First-principles data

compound, symmetry, system, functional, remark, result, expt.
Ca1 Co1 Ga4 Pt2, "R-3m, no. 166", -, PBEsol, -, density 9.634 g/cm³; mean distance to the nearest neighbour 2.602 Å; lattice constant a 4.181 Å; lattice constant c 26.24 Å; mean distance from the Pt site to its 10 nearest neighbours 2.697 Å, -
SiO2, I41/amd, +1% uniaxial strain along [100], MACE-MPA-0 (machine-learned potential), -, "energy relative to the unstrained cell 0.733 meV/atom; uniaxial stress, positive in tension 1.157 GPa", -
Lu1 S4 Ta1, "P2/m, no. 10", -, HSE06+D3(BJ), -, volume 21 Å³/atom, -
O9 V4, "Pnma, no. 62", -, PBEsol, -, density of states within about 0.4 eV of the Fermi level 0.322 states/eV per atom; spin polarisation near the Fermi level 50.44 %; largest spin moment on one atom 0.765 μB, -
Au1 Co1 In6 Ni1 Pd1, "Pm, no. 6", -3% (001) biaxial strain, PBEsol, -, "density of states within about 0.2 eV of the Fermi level 0.365 states/eV per atom; mean in-plane stress, positive in tension -5.260 GPa", -
C9H3F2NO2S, "C2/c, no. 15", -, rVV10, without LO-TO splitting, highest zone-center phonon frequency 3175 cm-1, -
Ge7 Si2 Sn7, "P3m1, no. 156", -, r²SCAN, -, lattice constant a 4.265 Å; lattice constant c 28.02 Å; density 5.251 g/cm³; mean distance to the nearest neighbour 2.550 Å; shortest distance from Si to its first shell of neighbours 2.395 Å; longest distance from Si to its first shell of neighbours 2.610 Å, -
Mo3 Ti4, "Cm, no. 8", at 15 GPa, PBEsol, -, volume 15 Å³/atom, -
La2Er2In2O, I4/mmm, -, PBEsol, -, spin polarisation near the Fermi level -65.84 %; largest spin moment on one atom 2.498 μB, -
AlCl3 (aluminum chloride), "C2/c, no. 15", at 2 GPa, MACE-MPA-0+D3(BJ) (machine-learned potential), -, volume 24 Å³/atom, AlCl3 (C2/m) at ambient pressure: volume = 22.09 Å³/atom (diffraction)
Y2Co3RhB4C2, C222, -, r²SCAN, -, formation energy -0.5 eV/atom, -
Co1 Pt12 Re3, "P4/mmm, no. 123", -, PBEsol+DMFT, -, calculated band gap 0.0 eV, -
Ga5NPAs3, Imm2, -, PBEsol, doubtful: the gap is so narrow that the bands may be crossed or inverted, calculated smallest direct gap 0.081 eV, -
PbZnSe2, Pmmn, -, rev-vdW-DF2, -, bulk modulus 28 GPa, -
C1 Si4 Sn3, "Pmm2, no. 25", -, GFN1-xTB (tight binding), -, lowest optical phonon at the zone centre (negative if imaginary) -59.68 cm⁻¹, -
Fe1 Ga1 V6, "Pm-3, no. 200", -, r²SCAN, -, formation energy -0.1 eV/atom, -
B1 Cd1 H5, "C2/c, no. 15", -1% (001) biaxial strain, HSE06, -, volume 10 Å³/atom, -
kesterite CZTSe, "I-4, no. 82", +0.75% (110) biaxial strain, SG4, -, volume 23 Å³/atom, unstrained Cu2ZnSnSe4 (I-42m): volume = 22.93 Å³/atom (diffraction)
Au1 Nb1, "P4/mmm, no. 123", -, mBEEF, -, density of states within about 0.2 eV of the Fermi level 0.686 states/eV per atom; mean Fermi velocity 5.928 10⁵ m/s, -
Cd1 Hg2 Mg1 S4, "Pmm2, no. 25", -, HSE06, -, formation energy -0.7 eV/atom, -
C1 Ge1 Si3, "C2/m, no. 12", -, LDA, -, density of states within about 0.2 eV of the Fermi level 0.101 states/eV per atom, -
Mo4 Ru1 Ti1, "C2/m, no. 12", -, LDA, -, density of states within about 0.2 eV of the Fermi level 0.799 states/eV per atom, -
C2H8BrN, "C2/m, no. 12", -, rVV10, -, formation energy -0.4 eV/atom, -
F1 K3 S1, "Pm-3m, no. 221", -, PBEsol, -, median energy of the optical transitions 5.720 eV, -